First-principles data

| Formula | Symmetry | System | Method | Remark | Cell volume per atom [Å3/atom] | measured |
|---|---|---|---|---|---|---|
| NaFeAs | P4/nmm | -2.4% biaxial strain in the (001) plane | MACE-MPA-0 (machine-learned potential) | - | 16 | - |
| Pd<sub>3</sub>Rh<sub>3</sub>SbBi<sub>5</sub> | Cm | ε_[010] = +1.2%, uniaxial | MACE-MPA-0 (machine-learned potential) | - | 22 | - |
| Al<sub>3</sub>NPAs | P3m1 | ε_[0001] = +0.75%, uniaxial | MACE-MPA-0 (machine-learned potential) | - | 18 | - |
| cubic BaZrO<sub>3</sub> | Pm-3m | ε_[111] = +1.6%, uniaxial | vdW-DF2 | - | 16 | unstrained BaZrO3 (Pm-3m): volume = 14.73 Å³/atom (diffraction) |
| Sr<sub>2</sub>HfTiO<sub>6</sub> | P4/mmm | under biaxial strain of -1.5% in the (001) plane | GGA-PBEsol | - | 13 | - |
| R-phase BiFeO<sub>3</sub> | - | under biaxial strain of -3% in the (0001) plane | PET-OMat-S (machine-learned potential) | not the ground state | 12 | unstrained BiFeO3 (R3c): volume = 12.47 Å³/atom (295 K, diffraction) |
| Ti<sub>2</sub>Ru<sub>3</sub>Al<sub>3</sub> | P-4m2 | under biaxial strain of -1.6% in the (100) plane | PET-OMat-S (machine-learned potential) | - | 15 | - |
| In<sub>4</sub>Ga<sub>2</sub>As<sub>3</sub>Sb<sub>3</sub> | Amm2 | P = 1.5 GPa | PET-MAD-S 1.6 (machine-learned potential) | - | 24 | - |